Simulation summary

r²SCAN run on PbO2 (Pnma), (001) surface, 8.5 Å film (remark: doubtful: the cells may differ in a second way, such as a distortion that only some of them made, so their differences needn't come from the stated change) finished: calculated smallest direct gap = 0.831 eV
LAK run on Pb2CdS3 (lead cadmium sulfide) (Immm) finished: hole mass (harmonic mean over directions) = 0.351 m_e
HSE06 run on BaZnP (barium zinc phosphide), (010)-oriented slab, slab thickness of about 12 Å, surface indexed in the ordered cell (remark: doubtful: this k-mesh is coarse for a metal) finished: ionization potential = 3.06 eV
PET-MAD-S 1.6 (machine-learned potential) run on SrAg2S2 (strontium silver sulfide) (P-3m1) finished: lowest optical phonon at the zone centre (negative if imaginary) = 64.74 cm⁻¹
rSCAN run on rutile GeO2 (P42/mnm), (100) surface, 11.1 Å film finished: calculated smallest direct gap = 2.761 eV [observed: bulk GeO2 (rutile, P42/mnm): band gap = 4.68 eV (10 K, optical absorption)]
HSE06 run on RuIr2Co intermetallic (I4/mmm), (100) facet, thickness t = 7.5 Å finished: density of states within about 0.2 eV of the Fermi level = 0.640 states/eV per atom, spin polarisation near the Fermi level = -17.94 %, largest spin moment on one atom = 2.343 μB
r2SCAN+D3(BJ) run on gamma-GaSe, Li incorporated on the Se sublattice (LiSe) (site 2 of 2), 1 of 14 replaced finished: lattice constant a = 3.714 Å, lattice constant c = 23.93 Å, mean distance from the doped site to its 3 nearest neighbours = 2.798 Å, change in volume per atom = -2.886 %
PBEsol run on Pd6SnSb2 (P-62m) finished: formation energy = -0.49 eV/atom